DFT results

Formula & Symmetry & Case & Method & Remark & Result & experimental value \\
\hline
magnesium vanadium oxide (MgV$_4$O$_{10}$) & P$\bar{1}$, #2 & - & r2SCAN+U & - & volume 12.1 Å^3/atom & - \\
HgBiP & P3m1 & - & r2SCAN, for the best-conducting or the mean polarisation & above a zero of ε1 at 1.13 eV that is too damped to count & lowest plasmon energy (best-conducting or mean polarization) 11.82 eV & - \\
Ni3Fe2(SeO3)6·2H2O & P-1 & - & r2SCAN+U & - & maximum atomic magnetic moment μ$_{max}$ 3.95 μB; net magnetization 0.00 T; energetic preference for ferromagnetism over the lowest-lying alternative ordering -17 meV per magnetic atom & - \\
CuGeAsS & Pca2$_1$, #29 & - & HSE06 & - & computed band-gap energy 1.13 eV & - \\
barium cadmium oxide (BaCdO$_2$) & Pnma, #62 & - & full matrix elements in PBEsol, on HSE06's bands & - & electron mobility calculated with full electron–phonon matrix elements 130 cm²/Vs & - \\
Mg$_2$CdSeS$_2$ & Cmc2$_1$, #36 & - & DD-RSH-CAM with spin-orbit coupling & - & computed band-gap energy 4.20 eV & - \\
silicon disulfide & P6$_3$mc, #186 & - & HSE06+D3 & - & volume 17.2 Å^3/atom & SiS2 (I-42d): volume = 21.34 Å³/atom (diffraction) \\
Ti$_2$WGa intermetallic & Fm$\bar{3}$m, #225 & - & r²SCAN & - & volume 15.6 Å^3/atom & - \\
OsSbSe & P2$_1$/c, #14 & wavelength: 620, thickness: 2500, diameter: 30, bias: 5, gap: HSE06, bands: semilocal & AMSET (on r2SCAN's bands) & - & μ$_n$ (photodiode) 18.5 cm²/Vs; hole drift mobility in the photodiode 47.1 cm²/Vs & - \\
TiNiSb & F-43m & (111) surface, no spin & PBEsol & - & specific surface energy 1.32 J m-2 & - \\
silver magnesium gallium telluride (AgMg$_2$GaTe$_4$) & I$\bar{4}$2m, #121 & - & HSE06 & - & volume 32.3 Å^3/atom & - \\
scandium magnesium oxide (Sc$_2$MgO) & P6$_3$/mmc, #194 & spin-orbit: if heavy & phonons alone in r2SCAN, at 300 K & - & intrinsic (phonon-limited) resistivity ρ$_e$-ph at T = 300 K (r²SCAN plus SOC correction, if any) 27.04 micro-ohm cm; r2SCAN electron mean free path at 300 K, including any spin-orbit correction 7.8 nm & - \\